Calculated properties

[r²SCAN] Pd6ScGe2 [No. 189], at the lattice parameters of ScPd6Sn2: density of states N(E) averaged over approximately E_F ± 0.2 eV = 0.309 states/eV per atom, modulus of rigidity (Hill average) = 16.87 GPa, polycrystalline Young's modulus (Hill) = 47.73 GPa, elastic tensor component C11 = 127.4 GPa, elastic tensor component C12 = 113.6 GPa, elastic tensor component C13 = 72.27 GPa
[PBEsol] InCa3NSb2 [No. 71]: formation energy per atom = -0.8 eV atom⁻¹
[HSE06+D3] Te2Se [No. 160], biaxially strained by +2.4% in the (0001) plane, cell otherwise fixed: theoretical minimum direct energy gap = 1.065 eV
[PBEsol] AlAuZr [No. 62]: formation energy per atom = -0.7 eV atom⁻¹
[r²SCAN] SnIn2Rh6Ti3 [No. 71]: formation energy per atom = -0.8 eV atom⁻¹
[LDA] PF3 [No. 40], ε_biax = -1.5% in the (100) plane: theoretical minimum direct energy gap = 5.630 eV
[r2SCAN-L] TiRh [P4/mmm], -2% biaxial strain in the (001) plane: density of states N(E) averaged over approximately E_F ± 0.2 eV = 1.204 states/eV per atom, Fermi velocity averaged over the Fermi surface = 3.661 10⁵ m/s, ⟨σ_∥⟩ (tension positive) = -5.479 GPa
[r²SCAN] CaCe2O4 [Fd-3m]: volume per atom = 18 Å3/atom
[PET-OMat-S (machine-learned potential)] SnMn8 [No. 139]: volume per atom = 12 Å3/atom
[Stillinger-Weber (force field)] Zn2Cd4S3Te3 [No. 156]: modulus of rigidity (Hill average) = 28.62 GPa, polycrystalline Young's modulus (Hill) = 73.46 GPa, elastic tensor component C11 = 94.18 GPa, elastic tensor component C12 = 36.09 GPa, elastic tensor component C13 = 35.78 GPa, elastic tensor component C33 = 105.5 GPa
[PBEsol] SnCdO3 [No. 167], biaxially strained by +2% in the (0001) plane, cell otherwise fixed: 50th-percentile optical transition energy = 6.212 eV, strain energy = 12.76 meV/atom, ⟨σ_∥⟩ (tension positive) = 8.253 GPa
[HSE06] La4PtSeS2 [Imma], Imma order with 46% unlike pairs: theoretical band-gap energy = 0.0 eV
[mTASK] Au2AgIn2Sn [R3m], -2.4% biaxial strain in the (0001) plane: density of states N(E) averaged over approximately E_F ± 0.2 eV = 0.291 states/eV per atom
[r²SCAN] CdSbAs [No. 156]: elastic tensor component C33 = 71.79 GPa, elastic tensor component C44 = 25.54 GPa, Poisson's ratio ν_H in the Hill approximation = 0.295, aggregate compressional wave velocity V_P = 3.385 km s⁻¹, transverse sound velocity v_t of the polycrystalline aggregate = 1.824 km s⁻¹, θ_D from elastic constants = 207.4 K
[TM] LiLa2RuO6 [P21/c], +2.4% biaxial strain in the (001) plane: largest single-site spin moment (m_max) = 1.930 μB, 50th-percentile optical transition energy = 5.977 eV; vs measured: unstrained LiLa2RuO6 (P21/c): ordered moment = 2.2 μB (for Ru, give or take 0.2, by neutron diffraction)
[HSE06] thortveitite-type Mg2As2O7 (remark: doubtful: it includes the strain energy of another functional's geometry): formation energy per atom = -2.0 eV atom⁻¹
[PBEsol+DMFT] NiCo [No. 166]: maximum dynamically screened moment of a d shell in the paramagnetic state = 0.868 μB, maximum short-time (τ = 0) d-shell moment = 1.635 μB, m*/m_band = 2.249
[WC] InBiF6 [No. 143] (remark: doubtful: it includes the strain energy of another functional's geometry): formation energy per atom = -2.5 eV atom⁻¹
[r²SCAN] Ge7Si6C3 [No. 160], at a pressure of 6 GPa: density of states N(E) averaged over approximately E_F ± 0.4 eV = 0.113 states/eV per atom
[HSE06] Zn4Hg2S3Se3 [No. 156]: formation energy per atom = -0.7 eV atom⁻¹
[LDA (VWN)] Bi2NiTi6 [No. 189]: density of states N(E) averaged over approximately E_F ± 0.2 eV = 0.943 states/eV per atom
[LDA] NiVZr2Ge2 [No. 115]: lowest q = 0 optical phonon frequency ν_opt (minus sign if imaginary) = 94.66 cm-1
[r2SCAN+D4] C8H6Te2 [No. 14] (remark: doubtful: the result may have an error that comes from the set-up or the analysis): CBM effective mass = 3.60 m₀
[HSE12s] Ir3Si2 [P-3m1], +2% biaxial strain in the (0001) plane: density of states N(E) averaged over approximately E_F ± 0.2 eV = 0.172 states/eV per atom